Relaxed structures from a DFT study of Cr on Ge's site in GeSe (Pnma)

They can include metastable forms and reference structures, such as a clean host or a free molecule. Learned potentials proposed many of the starting structures, and made any amorphous part.

A periodic cell (CrGe23Se24, net moment 4 μB), relaxed in HSE06:
48
Lattice="0 -3.7969 -9.0978 0 -11.3908 0 -10.9665 0 -4.5489" pbc="T T T"
Ge -9.657 -10.393 -13.091
Ge -9.69 -6.662 -13.056
Cr -10.153 -14.23 -12.643
Se -9.4 -12.167 -11.356
Se -9.278 -8.534 -11.421
Se -9.382 -4.897 -11.318
Ge -6.919 -12.284 -10.925
Ge -6.894 -4.712 -10.922
Ge -6.78 -8.498 -10.847
Ge -1.26 -8.553 -9.597
Se -7.097 -10.405 -9.182
Se -7.037 -6.615 -9.153
Se -7.143 -2.807 -9.25
Se -3.679 -12.389 -9.06
Se -3.596 -4.776 -9.067
Se -3.736 -8.573 -9.043
Ge -9.566 -10.393 -8.672
Ge -9.519 -6.631 -8.704
Ge -9.583 -2.859 -8.693
Ge -4.129 -10.494 -7.383
Ge -4.096 -6.665 -7.394
Ge -3.981 -2.905 -7.423
Se -9.339 -12.35 -7.033
Se -9.279 -4.734 -7.001
Se -9.345 -8.504 -6.945
Se -1.672 -10.432 -6.714
Se -1.652 -6.681 -6.719
Se -1.483 -2.848 -6.728
Ge -6.86 -4.699 -6.296
Ge -6.992 -12.189 -6.151
Ge -6.982 -8.634 -6.143
Ge -1.268 -12.282 -5.03
Ge -1.381 -8.555 -5.001
Ge -1.228 -4.819 -5.04
Se -7.214 -6.601 -4.617
Se -7.26 -2.809 -4.619
Se -3.764 -12.411 -4.539
Se -7.763 -10.443 -4.5
Se -3.865 -8.571 -4.502
Se -3.704 -4.753 -4.469
Ge -4.144 -10.515 -2.848
Ge -4.138 -6.672 -2.818
Ge -4.049 -2.87 -2.789
Se -1.663 -10.44 -2.328
Se -1.646 -6.655 -2.19
Se -1.549 -2.85 -2.2
Ge -1.16 -0.888 -0.653
Ge -1.247 -8.586 -0.621

A periodic cell (CrGe23Se24, charge -1, net moment 5 μB), relaxed in HSE06:
48
Lattice="0 -3.7969 -9.0978 0 -11.3908 0 -10.9665 0 -4.5489" pbc="T T T"
Ge -9.673 -10.414 -13.004
Ge -9.684 -6.617 -12.994
Cr -10.36 -14.24 -12.685
Se -9.256 -8.509 -11.373
Se -9.386 -12.198 -11.289
Se -9.342 -4.831 -11.286
Ge -6.925 -12.269 -10.901
Ge -6.878 -4.687 -10.928
Ge -6.761 -8.481 -10.814
Se -7.123 -2.806 -9.232
Se -3.598 -12.406 -9.076
Se -7.06 -10.385 -9.144
Se -3.701 -8.588 -9.054
Se -7.023 -6.587 -9.139
Se -3.532 -4.802 -9.073
Ge -9.555 -10.388 -8.736
Ge -9.515 -6.596 -8.747
Ge -9.577 -2.836 -8.72
Ge -4.033 -2.926 -7.456
Ge -4.077 -10.525 -7.411
Ge -4.051 -6.672 -7.403
Se -9.353 -12.322 -7.067
Se -9.345 -8.482 -7.003
Se -9.298 -4.713 -7.016
Se -1.638 -10.454 -6.698
Se -1.621 -6.703 -6.679
Se -1.591 -2.875 -6.678
Ge -6.889 -4.692 -6.275
Ge -7.009 -12.141 -6.156
Ge -7.002 -8.611 -6.167
Ge -1.299 -12.322 -5.012
Ge -1.385 -8.579 -4.97
Ge -1.298 -4.833 -4.963
Se -7.855 -10.408 -4.568
Se -7.247 -6.591 -4.597
Se -7.274 -2.784 -4.619
Se -3.792 -12.392 -4.51
Se -3.872 -8.597 -4.488
Se -3.786 -4.782 -4.511
Ge -4.109 -10.513 -2.795
Ge -4.142 -6.695 -2.811
Ge -4.061 -2.897 -2.808
Se -1.607 -10.455 -2.323
Se -1.652 -6.66 -2.275
Se -1.569 -2.88 -2.274
Ge -1.051 -0.9 -0.652
Ge -1.126 -8.617 -0.613
Ge -1.241 -4.774 -0.603

A periodic cell (CrGe23Se24, charge -2, net moment 4 μB), relaxed in HSE06:
48
Lattice="0 -3.7969 -9.0978 0 -11.3908 0 -10.9665 0 -4.5489" pbc="T T T"
Ge -9.806 -10.381 -12.979
Ge -9.795 -6.636 -12.968
Cr -10.328 -14.238 -12.521
Se -9.39 -12.17 -11.253
Se -9.268 -8.502 -11.319
Se -9.363 -4.858 -11.228
Ge -6.907 -12.265 -10.924
Ge -6.878 -4.681 -10.919
Ge -6.753 -8.475 -10.843
Se -7.035 -10.388 -9.174
Se -7.112 -2.784 -9.229
Se -3.374 -12.46 -9.117
Se -3.689 -8.588 -9.084
Se -7.024 -6.586 -9.141
Se -3.369 -4.708 -9.028
Ge -9.535 -10.37 -8.757
Ge -9.525 -6.597 -8.779
Ge -9.58 -2.809 -8.721
Ge -3.959 -10.586 -7.489
Ge -3.93 -6.619 -7.42
Ge -3.933 -2.859 -7.428
Se -9.357 -12.293 -7.063
Se -9.343 -8.487 -7.016
Se -9.346 -4.704 -7.028
Se -1.576 -10.457 -6.697
Se -1.581 -6.688 -6.614
Se -1.537 -2.915 -6.551
Ge -6.935 -4.689 -6.275
Ge -7.042 -12.137 -6.104
Ge -7.041 -8.629 -6.1
Ge -1.313 -12.341 -4.971
Ge -1.426 -8.568 -4.959
Se -3.971 -4.792 -4.679
Se -7.346 -6.586 -4.601
Ge -1.444 -4.875 -4.606
Se -7.348 -2.789 -4.604
Se -3.821 -12.36 -4.546
Se -7.929 -10.42 -4.482
Se -3.927 -8.646 -4.52
Ge -4.221 -6.671 -2.922
Ge -4.141 -2.932 -2.92
Ge -4.026 -10.522 -2.76
Se -1.5 -10.461 -2.438
Se -1.774 -6.672 -2.445
Se -1.704 -2.927 -2.444
Ge -1.318 -4.797 -0.822
Ge -0.853 -8.935 -0.55
Ge -0.85 -0.581 -0.558

A periodic cell (CrGe23Se24, charge +4), relaxed in HSE06:
48
Lattice="0 -3.7969 -9.0978 0 -11.3908 0 -10.9665 0 -4.5489" pbc="T T T"
Se -9.377 -12.536 -12.034
Se -9.37 -4.549 -12.005
Se -9.286 -8.568 -11.618
Ge -7.094 -12.448 -10.85
Ge -6.865 -8.568 -10.775
Ge -7.023 -4.654 -10.737
Ge -1.4 -12.326 -9.54
Ge -1.3 -8.615 -9.527
Ge -1.429 -4.692 -9.472
Se -7.361 -10.518 -9.193
Se -7.7 -2.828 -9.188
Se -3.87 -12.357 -9.072
Se -7.276 -6.629 -9.143
Se -3.912 -4.79 -9.06
Se -3.775 -8.577 -9.047
Ge -9.745 -10.417 -8.37
Ge -9.707 -6.724 -8.387
Ge -10.431 -3.102 -8.346
Ge -4.154 -10.465 -7.372
Ge -4.137 -6.687 -7.385
Ge -4.252 -2.872 -7.43
Se -1.687 -10.432 -6.795
Se -9.32 -4.8 -6.782
Se -1.797 -2.817 -6.847
Se -1.665 -6.613 -6.746
Se -9.106 -8.653 -6.633
Se -9.38 -12.076 -6.393
Ge -6.746 -4.642 -6.44
Ge -6.877 -12.307 -6.29
Ge -6.498 -8.391 -6.251
Ge -1.327 -12.319 -5.17
Ge -1.375 -4.665 -5.212
Ge -1.318 -8.553 -5.072
Se -6.982 -6.501 -4.674
Se -7.033 -2.842 -4.669
Cr -9.016 -10.464 -4.606
Se -6.785 -10.392 -4.558
Se -3.731 -12.35 -4.456
Se -3.765 -8.578 -4.423
Se -3.717 -4.765 -4.447
Ge -9.475 -6.602 -4.298
Ge -9.465 -2.93 -4.193
Ge -4.077 -6.681 -2.763
Ge -4.09 -2.859 -2.828
Ge -4.069 -10.484 -2.728
Se -1.61 -6.665 -2.153
Se -1.618 -10.449 -2.109
Se -1.625 -2.879 -2.084

A periodic cell (CrGe23Se24, charge +4, net moment 2 μB), relaxed in HSE06:
48
Lattice="0 -3.7969 -9.0978 0 -11.3908 0 -10.9665 0 -4.5489" pbc="T T T"
Se -9.433 -12.397 -11.893
Se -9.43 -4.553 -11.836
Se -9.371 -8.466 -11.613
Ge -7.113 -12.283 -10.889
Ge -6.977 -8.475 -10.855
Ge -7.036 -4.609 -10.854
Ge -1.468 -12.439 -9.41
Ge -1.428 -8.628 -9.429
Ge -1.492 -4.855 -9.408
Se -7.443 -10.377 -9.238
Se -7.322 -6.539 -9.209
Se -7.493 -2.733 -9.177
Se -3.949 -12.449 -9.065
Se -3.921 -8.652 -9.077
Se -3.977 -4.856 -9.063
Ge -9.822 -10.408 -8.38
Ge -9.715 -6.564 -8.447
Ge -9.854 -2.802 -8.3
Ge -4.295 -10.541 -7.419
Ge -4.286 -6.756 -7.395
Ge -4.339 -2.953 -7.401
Se -1.799 -10.48 -6.874
Se -1.775 -6.661 -6.855
Se -1.848 -2.88 -6.863
Se -9.178 -4.721 -6.788
Se -9.266 -8.615 -6.652
Se -9.24 -12.179 -6.605
Ge -6.698 -12.298 -6.3
Ge -6.698 -8.475 -6.273
Ge -6.655 -4.66 -6.233
Ge -1.19 -12.365 -5.291
Ge -1.143 -8.585 -5.28
Ge -1.167 -4.739 -5.285
Cr -9.314 -10.378 -4.568
Se -6.891 -10.386 -4.626
Se -7.02 -6.571 -4.576
Se -7.017 -2.768 -4.582
Se -3.586 -12.4 -4.434
Se -3.553 -8.624 -4.42
Se -3.559 -4.824 -4.423
Ge -9.515 -6.518 -4.26
Ge -9.526 -2.809 -4.232
Ge -4.002 -10.502 -2.786
Ge -3.979 -6.718 -2.8
Ge -4.021 -2.911 -2.819
Se -1.61 -10.545 -1.995
Se -1.58 -6.746 -1.991
Se -1.622 -2.941 -2.004

A periodic cell (CrGe23Se24, charge +2), relaxed in HSE06:
48
Lattice="0 -3.7969 -9.0978 0 -11.3908 0 -10.9665 0 -4.5489" pbc="T T T"
Se -9.35 -12.561 -11.975
Se -9.252 -4.544 -11.881
Se -9.25 -8.56 -11.543
Ge -7.046 -12.413 -10.782
Ge -6.854 -8.574 -10.754
Ge -6.919 -4.628 -10.679
Ge -1.38 -12.305 -9.513
Ge -1.313 -8.582 -9.523
Ge -1.406 -4.724 -9.469
Se -3.855 -12.338 -9.053
Se -7.382 -10.49 -9.134
Se -7.215 -6.628 -9.092
Se -7.634 -2.789 -9.099
Se -3.785 -8.554 -9.007
Se -3.886 -4.784 -9.037
Ge -9.655 -6.683 -8.462
Ge -9.786 -10.415 -8.355
Ge -10.353 -3.095 -8.378
Ge -4.193 -2.859 -7.391
Ge -4.081 -10.455 -7.333
Ge -4.078 -6.678 -7.324
Se -1.588 -10.438 -6.805
Se -1.559 -6.648 -6.756
Se -9.381 -4.807 -6.798
Se -1.71 -2.827 -6.848
Se -9.237 -8.606 -6.663
Ge -6.795 -4.658 -6.455
Ge -6.665 -8.4 -6.382
Ge -6.931 -12.355 -6.324
Se -9.419 -12.016 -6.342
Ge -1.274 -12.33 -5.165
Ge -1.302 -4.685 -5.217
Ge -1.238 -8.574 -5.078
Se -7.008 -6.555 -4.713
Se -7.046 -2.85 -4.676
Se -6.754 -10.387 -4.646
Se -3.68 -12.356 -4.474
Cr -8.985 -10.464 -4.515
Se -3.644 -4.769 -4.484
Se -3.678 -8.578 -4.448
Ge -9.508 -6.589 -4.245
Ge -9.523 -2.893 -4.168
Ge -4.054 -2.879 -2.857
Ge -4.021 -10.478 -2.76
Ge -4.05 -6.68 -2.789
Se -1.608 -6.643 -2.152
Se -1.603 -10.448 -2.091
Se -1.604 -2.855 -2.112

A periodic cell (CrGe23Se24, charge +2, net moment 2 μB), relaxed in HSE06:
48
Lattice="0 -3.7969 -9.0978 0 -11.3908 0 -10.9665 0 -4.5489" pbc="T T T"
Se -9.334 -12.425 -11.806
Se -9.394 -4.537 -11.784
Se -9.316 -8.487 -11.544
Ge -6.97 -12.295 -10.885
Ge -6.906 -8.464 -10.837
Ge -6.989 -4.614 -10.81
Ge -1.366 -12.43 -9.558
Ge -1.329 -8.6 -9.529
Ge -1.413 -4.805 -9.525
Se -7.324 -10.394 -9.209
Se -7.261 -6.546 -9.165
Se -7.4 -2.724 -9.129
Se -3.827 -12.422 -9.034
Se -3.811 -8.62 -9.043
Se -3.886 -4.819 -9.043
Ge -9.687 -6.57 -8.454
Ge -9.706 -10.402 -8.423
Ge -9.788 -2.776 -8.342
Ge -4.173 -10.517 -7.386
Ge -4.158 -6.725 -7.368
Ge -4.22 -2.928 -7.367
Se -1.709 -10.482 -6.8
Se -1.681 -6.673 -6.791
Se -9.229 -4.712 -6.796
Se -1.756 -2.874 -6.784
Se -9.233 -8.62 -6.667
Se -9.216 -12.154 -6.608
Ge -6.669 -12.316 -6.287
Ge -6.648 -8.454 -6.267
Ge -6.706 -4.655 -6.264
Ge -1.236 -4.754 -5.175
Ge -1.303 -12.365 -5.144
Ge -1.267 -8.589 -5.134
Se -6.886 -10.391 -4.637
Se -7.022 -6.56 -4.596
Se -7.071 -2.779 -4.584
Se -3.725 -12.417 -4.456
Cr -9.3 -10.367 -4.531
Se -3.703 -8.615 -4.463
Se -3.65 -4.833 -4.443
Ge -9.528 -6.563 -4.186
Ge -9.584 -2.815 -4.151
Ge -4.111 -10.518 -2.795
Ge -4.057 -6.731 -2.792
Ge -4.078 -2.942 -2.799
Se -1.672 -10.518 -2.137
Se -1.603 -6.723 -2.11
Se -1.639 -2.905 -2.109

A periodic cell (CrGe23Se24, charge -4, net moment 4 μB), relaxed in HSE06:
48
Lattice="0 -3.7969 -9.0978 0 -11.3908 0 -10.9665 0 -4.5489" pbc="T T T"
Ge -9.658 -10.368 -13
Ge -9.831 -6.553 -13.027
Se -9.309 -12.216 -11.357
Se -9.456 -4.718 -11.385
Se -9.521 -8.45 -11.276
Ge -6.992 -8.432 -10.906
Ge -6.862 -12.25 -10.79
Ge -6.984 -4.698 -10.785
Se -3.757 -12.555 -9.29
Se -7.141 -10.308 -9.147
Se -3.915 -8.575 -9.143
Se -7.272 -6.609 -9.092
Se -3.942 -4.818 -9.143
Se -7.358 -2.783 -9.134
Ge -9.662 -10.378 -8.776
Ge -9.768 -6.629 -8.614
Ge -9.845 -2.805 -8.564
Ge -4.316 -2.91 -7.583
Ge -4.245 -6.648 -7.482
Ge -4.334 -10.386 -7.442
Se -9.239 -12.234 -7.055
Se -9.316 -8.577 -7.012
Se -9.476 -4.699 -6.869
Se -1.858 -2.975 -6.847
Se -1.937 -10.451 -6.712
Se -1.785 -6.743 -6.742
Ge -6.989 -4.687 -6.201
Ge -6.122 -12.364 -6.006
Ge -5.716 -8.686 -5.875
Ge -1.577 -12.506 -5.195
Ge -1.426 -8.574 -5.05
Ge -1.579 -4.793 -4.972
Se -4.081 -4.894 -4.73
Se -6.929 -10.425 -4.623
Se -7.285 -2.768 -4.575
Se -3.991 -12.449 -4.477
Se -7.265 -6.465 -4.457
Se -3.869 -8.662 -4.179
Cr -9.477 -10.321 -3.95
Ge -4.274 -3.039 -2.949
Ge -4.235 -6.578 -2.785
Se -1.498 -10.601 -2.482
Se -1.806 -6.66 -2.362
Se -1.853 -2.931 -2.44
Ge -4.013 -10.441 -2.058
Ge -0.326 -9.017 -0.912
Ge -1.435 -4.754 -0.8
Ge -0.095 -0.449 -0.824

A periodic cell (CrGe23Se24, charge +2, net moment 4 μB), relaxed in HSE06:
48
Lattice="0 -3.7969 -9.0978 0 -11.3908 0 -10.9665 0 -4.5489" pbc="T T T"
Ge -9.829 -10.423 -13.005
Ge -9.848 -6.633 -13.007
Cr -10.336 -14.208 -12.728
Se -9.342 -8.522 -11.374
Se -9.443 -12.313 -11.339
Se -9.451 -4.742 -11.342
Ge -6.917 -12.3 -11.001
Ge -6.828 -8.468 -10.965
Ge -6.922 -4.616 -11.028
Ge -1.215 -8.56 -9.545
Se -7.073 -10.392 -9.294
Se -7.028 -6.536 -9.303
Se -7.093 -2.777 -9.281
Se -3.559 -4.779 -9.051
Se -3.593 -12.414 -9.031
Se -3.682 -8.59 -9.028
Ge -9.512 -10.396 -8.739
Ge -9.467 -6.585 -8.735
Ge -9.525 -2.84 -8.692
Ge -4.076 -10.505 -7.379
Ge -4.069 -6.684 -7.387
Ge -4.008 -2.917 -7.416
Se -9.319 -12.308 -7.067
Se -9.307 -8.488 -7.065
Se -9.256 -4.723 -7.02
Se -1.637 -10.444 -6.703
Se -1.631 -6.678 -6.712
Se -1.535 -2.861 -6.712
Ge -6.862 -4.712 -6.201
Ge -6.994 -12.202 -6.113
Ge -6.981 -8.616 -6.094
Ge -1.264 -12.295 -5.005
Ge -1.332 -8.559 -5.001
Ge -1.205 -4.822 -5.019
Se -7.374 -6.612 -4.573
Se -7.39 -2.799 -4.582
Se -3.75 -12.435 -4.521
Se -7.872 -10.416 -4.534
Se -3.807 -8.579 -4.489
Se -3.656 -4.793 -4.392
Ge -4.124 -10.526 -2.858
Ge -4.05 -6.723 -2.747
Ge -4.006 -2.88 -2.749
Se -1.632 -10.472 -2.346
Se -1.551 -6.704 -2.119
Se -1.5 -2.837 -2.147
Ge -1.206 -8.682 -0.623
Ge -1.164 -0.867 -0.631

A periodic cell (CrGe23Se24, charge -3, net moment 3 μB), relaxed in HSE06:
48
Lattice="0 -3.7969 -9.0978 0 -11.3908 0 -10.9665 0 -4.5489" pbc="T T T"
Ge -9.791 -10.382 -13.004
Ge -9.758 -6.633 -12.989
Cr -10.339 -14.247 -12.486
Se -9.404 -12.155 -11.259
Se -9.235 -8.495 -11.338
Se -9.306 -4.852 -11.24
Ge -6.904 -12.265 -10.938
Ge -6.799 -4.676 -10.929
Ge -6.724 -8.476 -10.812
Se -7.112 -2.78 -9.243
Se -3.409 -12.495 -9.095
Se -7.033 -10.397 -9.147
Se -3.737 -8.596 -9.1
Se -6.99 -6.572 -9.124
Se -3.403 -4.722 -9.024
Ge -9.501 -6.572 -8.824
Ge -9.543 -10.358 -8.733
Ge -9.602 -2.806 -8.714
Ge -3.991 -10.601 -7.495
Ge -3.981 -6.614 -7.427
Ge -3.996 -2.911 -7.421
Se -9.378 -12.298 -7.036
Se -9.315 -8.458 -7.032
Se -9.335 -4.703 -7.041
Se -1.601 -10.466 -6.713
Se -1.613 -6.682 -6.637
Se -1.523 -2.929 -6.525
Ge -6.908 -4.708 -6.311
Ge -7.044 -12.113 -6.125
Ge -7.026 -8.644 -6.12
Ge -1.334 -12.347 -4.969
Ge -1.43 -8.554 -4.988
Se -3.992 -4.786 -4.667
Se -3.853 -12.36 -4.554
Se -7.322 -6.598 -4.614
Ge -1.443 -4.842 -4.605
Se -7.32 -2.792 -4.643
Se -7.918 -10.418 -4.457
Se -3.928 -8.66 -4.51
Ge -4.213 -6.676 -2.918
Ge -4.18 -2.928 -2.921
Ge -4.035 -10.532 -2.729
Se -1.733 -2.937 -2.454
Se -1.473 -10.42 -2.415
Se -1.782 -6.669 -2.434
Ge -1.349 -4.793 -0.818
Ge -0.755 -0.516 -0.569
Ge -0.858 -9 -0.446

A periodic cell (CrGe23Se24, charge -3, net moment 5 μB), relaxed in HSE06:
48
Lattice="0 -3.7969 -9.0978 0 -11.3908 0 -10.9665 0 -4.5489" pbc="T T T"
Ge -9.74 -10.39 -13
Ge -9.733 -6.612 -12.996
Cr -10.36 -14.237 -12.561
Se -9.209 -8.497 -11.358
Se -9.376 -12.187 -11.298
Se -9.33 -4.828 -11.283
Ge -6.905 -12.263 -10.927
Ge -6.86 -4.676 -10.938
Ge -6.709 -8.479 -10.791
Se -7.109 -2.788 -9.238
Se -7.038 -10.395 -9.138
Se -3.714 -8.607 -9.106
Se -7.004 -6.566 -9.131
Se -3.433 -12.487 -9.046
Se -3.407 -4.688 -9.016
Ge -9.503 -6.603 -8.758
Ge -9.542 -10.377 -8.718
Ge -9.577 -2.781 -8.703
Ge -3.971 -10.575 -7.462
Ge -3.921 -6.635 -7.425
Ge -4.05 -2.885 -7.369
Se -9.302 -12.294 -7.035
Se -9.285 -8.486 -6.994
Se -9.325 -4.691 -7.019
Se -1.593 -10.493 -6.684
Se -1.584 -6.677 -6.644
Se -1.679 -2.926 -6.475
Ge -6.905 -4.675 -6.271
Ge -6.901 -12.15 -6.181
Ge -6.896 -8.581 -6.205
Ge -1.425 -8.566 -4.981
Ge -1.399 -12.373 -4.925
Se -7.655 -10.38 -4.586
Se -3.93 -8.635 -4.551
Se -7.289 -6.6 -4.617
Se -4.039 -4.842 -4.648
Ge -1.511 -4.809 -4.568
Se -7.274 -2.766 -4.612
Se -3.903 -12.352 -4.539
Ge -4.238 -6.71 -2.9
Ge -4.208 -2.945 -2.919
Ge -4.098 -10.495 -2.782
Se -1.578 -10.452 -2.458
Se -1.764 -2.945 -2.467
Se -1.79 -6.697 -2.44
Ge -1.339 -4.815 -0.836
Ge -0.919 -8.99 -0.496
Ge -0.907 -0.533 -0.497

A periodic cell (CrGe23Se24, charge -1, net moment 3 μB), relaxed in HSE06:
48
Lattice="0 -3.7969 -9.0978 0 -11.3908 0 -10.9665 0 -4.5489" pbc="T T T"
Ge -9.73 -10.404 -13.061
Ge -9.731 -6.653 -13.026
Cr -10.284 -14.255 -12.588
Se -9.283 -8.534 -11.4
Se -9.435 -12.182 -11.313
Se -9.393 -4.893 -11.264
Ge -6.948 -12.288 -10.95
Ge -6.779 -8.499 -10.854
Ge -6.904 -4.713 -10.941
Se -7.125 -2.808 -9.257
Se -7.085 -10.412 -9.191
Se -7.042 -6.615 -9.153
Se -3.449 -12.418 -9.091
Se -3.667 -8.554 -9.06
Se -3.494 -4.721 -9.035
Ge -9.567 -10.398 -8.705
Ge -9.53 -6.625 -8.732
Ge -9.576 -2.846 -8.706
Ge -4.003 -10.525 -7.451
Ge -3.983 -6.644 -7.384
Ge -3.945 -2.848 -7.413
Se -9.348 -12.339 -7.045
Se -9.349 -8.511 -6.978
Se -9.299 -4.731 -7.012
Se -1.605 -10.426 -6.703
Se -1.596 -6.65 -6.626
Se -1.523 -2.901 -6.61
Ge -6.881 -4.709 -6.289
Ge -7.019 -12.172 -6.125
Ge -7.022 -8.662 -6.116
Ge -1.294 -12.308 -5.006
Ge -1.403 -8.55 -4.967
Ge -1.377 -4.864 -4.741
Se -7.279 -6.61 -4.615
Se -7.297 -2.82 -4.614
Se -3.8 -12.371 -4.545
Se -7.881 -10.451 -4.479
Se -3.9 -8.578 -4.526
Se -3.885 -4.735 -4.543
Ge -4.113 -10.487 -2.839
Ge -4.15 -6.656 -2.843
Ge -4.068 -2.858 -2.811
Se -1.602 -10.444 -2.437
Se -1.678 -6.637 -2.372
Se -1.594 -2.828 -2.286
Ge -1.244 -4.776 -0.711
Ge -0.989 -8.86 -0.577
Ge -1.074 -0.666 -0.605

A periodic cell (CrGe23Se24, charge -1, net moment 5 μB), relaxed in HSE06:
48
Lattice="0 -3.7969 -9.0978 0 -11.3908 0 -10.9665 0 -4.5489" pbc="T T T"
Ge -9.647 -10.402 -12.994
Ge -9.654 -6.611 -13
Cr -10.335 -14.244 -12.709
Se -9.224 -8.498 -11.363
Se -9.364 -12.188 -11.287
Se -9.327 -4.823 -11.293
Ge -6.903 -12.256 -10.884
Ge -6.865 -4.677 -10.914
Ge -6.731 -8.469 -10.779
Se -7.111 -2.792 -9.219
Se -3.637 -12.412 -9.072
Se -7.06 -10.38 -9.118
Se -7.022 -6.575 -9.116
Se -3.631 -4.815 -9.082
Se -3.726 -8.609 -9.044
Ge -9.553 -10.388 -8.711
Ge -9.52 -6.58 -8.723
Ge -9.568 -2.834 -8.696
Ge -4.103 -10.543 -7.396
Ge -4.098 -6.703 -7.4
Ge -4.076 -2.931 -7.445
Se -9.348 -12.329 -7.045
Se -9.342 -8.464 -6.986
Se -9.292 -4.705 -6.983
Se -1.639 -10.459 -6.725
Se -1.64 -6.709 -6.726
Se -1.602 -2.884 -6.716
Ge -6.875 -4.681 -6.273
Ge -6.987 -12.14 -6.187
Ge -6.986 -8.592 -6.187
Ge -1.281 -12.336 -5.051
Ge -1.356 -8.579 -5.008
Ge -1.283 -4.829 -5.04
Se -7.812 -10.401 -4.592
Se -7.225 -6.582 -4.601
Se -7.243 -2.772 -4.623
Se -3.779 -12.403 -4.525
Se -3.838 -8.592 -4.503
Se -3.771 -4.79 -4.509
Ge -4.118 -10.51 -2.824
Ge -4.125 -6.702 -2.815
Ge -4.096 -2.902 -2.833
Se -1.63 -10.468 -2.309
Se -1.635 -6.67 -2.252
Se -1.603 -2.881 -2.241
Ge -1.148 -8.602 -0.602
Ge -1.254 -4.786 -0.57
Ge -1.16 -0.935 -0.625

A periodic cell (CrGe23Se24, charge +4), relaxed in HSE06:
48
Lattice="0 -3.7969 -9.0978 0 -11.3908 0 -10.9665 0 -4.5489" pbc="T T T"
Se -9.47 -4.477 -12.097
Se -9.365 -12.489 -12.024
Se -9.375 -8.47 -11.662
Ge -7.084 -12.311 -10.92
Ge -6.98 -8.467 -10.867
Ge -7.148 -4.626 -10.883
Ge -1.399 -12.413 -9.482
Ge -1.358 -8.611 -9.478
Ge -1.48 -4.777 -9.423
Se -7.381 -10.413 -9.264
Se -7.366 -6.533 -9.248
Se -7.516 -2.766 -9.243
Se -3.902 -12.399 -9.07
Se -3.869 -8.611 -9.074
Se -3.991 -4.8 -9.053
Ge -9.729 -10.445 -8.368
Ge -9.783 -6.577 -8.354
Ge -9.881 -2.788 -8.207
Ge -4.215 -10.493 -7.405
Ge -4.266 -6.724 -7.421
Ge -4.315 -2.882 -7.432
Se -1.764 -10.485 -6.804
Se -1.824 -6.64 -6.778
Se -9.088 -4.724 -6.762
Se -1.887 -2.865 -6.793
Se -9.047 -12.172 -6.578
Se -9.144 -8.686 -6.589
Ge -6.448 -12.352 -6.163
Ge -6.572 -8.419 -6.159
Ge -6.512 -4.679 -6.186
Ge -1.359 -12.364 -5.161
Ge -1.365 -4.736 -5.168
Ge -1.329 -8.566 -5.15
Cr -9.062 -10.392 -4.658
Se -6.812 -10.403 -4.5
Se -6.986 -6.552 -4.531
Se -6.987 -2.824 -4.526
Se -3.743 -12.395 -4.388
Se -3.724 -8.621 -4.4
Se -3.729 -4.813 -4.378
Ge -9.513 -6.532 -4.302
Ge -9.5 -2.864 -4.329
Ge -4.031 -10.5 -2.691
Ge -4.041 -6.742 -2.717
Ge -4.072 -2.911 -2.722
Se -1.6 -10.517 -2.073
Se -1.586 -6.716 -2.077
Se -1.62 -2.894 -2.038

A periodic cell (CrGe23Se24, charge +4, net moment 2 μB), relaxed in HSE06:
48
Lattice="0 -3.7969 -9.0978 0 -11.3908 0 -10.9665 0 -4.5489" pbc="T T T"
Se -9.418 -12.414 -11.89
Se -9.435 -4.564 -11.837
Se -9.367 -8.49 -11.604
Ge -7.091 -12.311 -10.92
Ge -6.964 -8.489 -10.891
Ge -7.027 -4.646 -10.9
Ge -1.42 -12.411 -9.429
Ge -1.395 -8.59 -9.433
Ge -1.45 -4.819 -9.417
Se -7.358 -10.406 -9.269
Se -7.284 -6.569 -9.242
Se -7.428 -2.762 -9.215
Se -3.913 -12.415 -9.081
Se -3.901 -8.606 -9.093
Se -3.948 -4.813 -9.092
Ge -9.728 -10.432 -8.397
Ge -9.674 -6.611 -8.418
Ge -9.789 -2.825 -8.309
Ge -4.329 -10.505 -7.465
Ge -4.333 -6.709 -7.439
Ge -4.356 -2.916 -7.435
Se -1.866 -10.454 -6.819
Se -1.85 -6.641 -6.8
Se -9.099 -4.738 -6.807
Se -1.897 -2.853 -6.804
Se -9.169 -8.639 -6.669
Se -9.138 -12.187 -6.625
Ge -6.595 -12.308 -6.224
Ge -6.595 -8.476 -6.208
Ge -6.591 -4.669 -6.179
Ge -1.268 -12.339 -5.231
Ge -1.256 -8.551 -5.215
Ge -1.269 -4.72 -5.217
Cr -9.284 -10.395 -4.582
Se -6.862 -10.389 -4.564
Se -7.003 -6.576 -4.532
Se -7.005 -2.785 -4.537
Se -3.656 -12.388 -4.376
Se -3.651 -8.611 -4.366
Se -3.65 -4.81 -4.364
Ge -9.517 -6.531 -4.254
Ge -9.539 -2.823 -4.23
Ge -4.018 -10.499 -2.715
Ge -4.001 -6.708 -2.725
Ge -4.045 -2.901 -2.749
Se -1.598 -10.52 -2.017
Se -1.573 -6.716 -1.997
Se -1.62 -2.903 -2.013
